r2SCAN meta-GGA predicts that Ti2Ga (P63/mmc) has a DOS within ~0.2 eV of E_F of 1.070 states/eV per atom.
DFT (PBEsol) predicts that dihafnium silicide (Hf2Si) (I4/mcm) has a DOS within ~0.2 eV of E_F of 0.411 states/eV per atom, a ħω_p (directional average) of 3.622 eV, an unscreened plasma energy in the basal plane of 2.856 eV, a c-axis Drude plasma frequency of 4.801 eV, a product of resistivity and electron mean free path, averaged over directions of 18.54 10⁻¹⁶ Ω m² and a (ρλ)_ab of 27.63 10⁻¹⁶ Ω m².
MS2 gives CuCd (P4/mmm) (on the lattice of PdCd) a DOS within ~0.2 eV of E_F of 0.272 states/eV per atom.
DFT (PBEsol) gives NiPd (I41/amd) a DOS within ~0.2 eV of E_F of 1.565 states/eV per atom, an average Fermi velocity of 2.550 10⁵ m/s, a spin polarisation of the electronic states near the Fermi level of -78.68 % and a maximum site-projected spin moment of 0.805 Bohr magnetons.
DFT (PBEsol) predicts that β1-trinickel silicide (remark: doubtful: the average over energy may be far from the value at the Fermi level itself, and can even change the other way) has a DOS within ~0.2 eV of E_F of 0.552 states/eV per atom and an average Fermi velocity of 1.494 10⁵ m/s.
DFT (PBEsol) gives cubic zirconium trialuminide a DOS within ~0.2 eV of E_F of 0.447 states/eV per atom, an average Fermi velocity of 7.459 10⁵ m/s, a G_VRH of 71.25 GPa, a Hill Young's modulus E_H of 175.6 GPa, an elastic constant C11 of 189.3 GPa and an elastic constant C12 of 69.13 GPa. In experiments on ZrAl3 (tetragonal, I4/mmm), the Young's modulus is 196 GPa.
DFT (PBEsol) gives rutile iridium(IV) oxide (-2.4% biaxial strain in the (001) plane) a DOS within ~0.2 eV of E_F of 0.441 states/eV per atom, a ħω_p (directional average) of 4.056 eV, an unscreened plasma energy in the basal plane of 4.316 eV, a c-axis Drude plasma frequency of 3.479 eV, a product of resistivity and electron mean free path, averaged over directions of 11.65 10⁻¹⁶ Ω m² and a (ρλ)_ab of 10.68 10⁻¹⁶ Ω m².
DFT (PBE) gives NbWMo (I4mm) a DOS within ~0.2 eV of E_F of 0.429 states/eV per atom and an average Fermi velocity of 7.782 10⁵ m/s.
DFT (PBEsol) gives copper (Cu) (Fm-3m) a DOS within ~0.2 eV of E_F of 0.299 states/eV per atom, an average Fermi velocity of 10.87 10⁵ m/s, a G_VRH of 60.30 GPa, a Hill Young's modulus E_H of 161.7 GPa, an elastic constant C11 of 210.3 GPa and an elastic constant C12 of 148.7 GPa. Measurements on it find a shear modulus of 48.3 GPa (293 K, isotropic aggregate), a Young's modulus of 120 GPa (293 K, soft), a C11 of 168.3 GPa (single crystal, 298 K) and a C12 of 121 GPa (single crystal, 300 K).
DFT-LDA gives BaSn2Sb2 (P-3m1) a DOS within ~0.2 eV of E_F of 0.590 states/eV per atom.
DFT (PBE) predicts that CsCl-type ScAg has a DOS within ~0.2 eV of E_F of 0.839 states/eV per atom, an average Fermi velocity of 4.438 10⁵ m/s, a ħω_p (directional average) of 4.992 eV and a product of resistivity and electron mean free path, averaged over directions of 10.26 10⁻¹⁶ Ω m².
DFT-LDA gives SrRh2 (Fd-3m) a DOS within ~0.2 eV of E_F of 1.112 states/eV per atom.
DFT (PBEsol) gives elemental rubidium (Rb) (Im-3m) a DOS within ~0.2 eV of E_F of 0.892 states/eV per atom, an average Fermi velocity of 7.307 10⁵ m/s, a ħω_p (directional average) of 3.805 eV and a product of resistivity and electron mean free path, averaged over directions of 24.81 10⁻¹⁶ Ω m². In the lab, it shows a plasma energy of 3.65 eV (from optical plasma edge, core polarisation neglected).
DFT (PBEsol) gives C15 TaV2 (Fd-3m) (at 2 GPa) a DOS within ~0.2 eV of E_F of 1.288 states/eV per atom, a ħω_p (directional average) of 3.502 eV and a product of resistivity and electron mean free path, averaged over directions of 8.619 10⁻¹⁶ Ω m².
DFT (PBEsol) gives B20 PtAl (P213) (at 5 GPa) a DOS within ~0.2 eV of E_F of 0.198 states/eV per atom, a G_VRH of 88.30 GPa, a Hill Young's modulus E_H of 234.5 GPa, an elastic constant C11 of 354.7 GPa, an elastic constant C12 of 163.2 GPa and an elastic constant C44 of 83.65 GPa.
DFT (PBE) predicts that cubic Laves phase LaPt2 has a DOS within ~0.2 eV of E_F of 0.390 states/eV per atom.
r2SCAN meta-GGA predicts that nickel disilicide (NiSi2) (Fm-3m) (at 4 GPa) has a DOS within ~0.2 eV of E_F of 0.264 states/eV per atom, an average Fermi velocity of 6.551 10⁵ m/s, a ħω_p (directional average) of 5.349 eV and a product of resistivity and electron mean free path, averaged over directions of 13.79 10⁻¹⁶ Ω m². When NiSi2 (Fm-3m) at ambient pressure is measured, the plasma energy is 4.6 eV (Drude fit to optical constants).
DFT-LDA gives AuCuSn2 (P-3m1) a DOS within ~0.2 eV of E_F of 0.309 states/eV per atom, an average Fermi velocity of 11.71 10⁵ m/s, a ħω_p (directional average) of 8.034 eV, an unscreened plasma energy in the basal plane of 8.465 eV, a c-axis Drude plasma frequency of 7.093 eV and a product of resistivity and electron mean free path, averaged over directions of 9.529 10⁻¹⁶ Ω m².
DFT (PBEsol) gives Ru3Ir (P-6m2) a DOS within ~0.2 eV of E_F of 0.751 states/eV per atom, an average Fermi velocity of 6.128 10⁵ m/s, a ħω_p (directional average) of 7.996 eV, an unscreened plasma energy in the basal plane of 8.347 eV, a c-axis Drude plasma frequency of 7.243 eV and a product of resistivity and electron mean free path, averaged over directions of 5.239 10⁻¹⁶ Ω m².
DFT (PBEsol) gives C15 HfZn2 (Fd-3m) a DOS within ~0.2 eV of E_F of 1.124 states/eV per atom, a ħω_p (directional average) of 3.936 eV and a product of resistivity and electron mean free path, averaged over directions of 9.342 10⁻¹⁶ Ω m².
r2SCAN meta-GGA predicts that magnesium silver antimonide (MgAgSb) (F-43m) has a DOS within ~0.2 eV of E_F of 0.115 states/eV per atom.
optB88-vdW gives Cu3AsS4 (I-42m) (on the lattice of Cu3SbS4) a DOS within ~0.2 eV of E_F of 0.274 states/eV per atom.
DFT (PBE) gives CsCl-type MgY a DOS within ~0.2 eV of E_F of 1.282 states/eV per atom and an average Fermi velocity of 3.078 10⁵ m/s.
DFT (PBEsol) gives C54-titanium disilicide (-0.75% uniaxial strain along [010]) a DOS within ~0.2 eV of E_F of 0.362 states/eV per atom, a ħω_p (directional average) of 5.179 eV, a product of resistivity and electron mean free path, averaged over directions of 12.04 10⁻¹⁶ Ω m², an E_strain of 0.787 meV/atom and a longitudinal stress in uniaxial tension (+) or compression (−) of -2.546 GPa. Experiment gives unstrained TiSi2 (Fddd) a plasma energy of 4.2 eV (optical).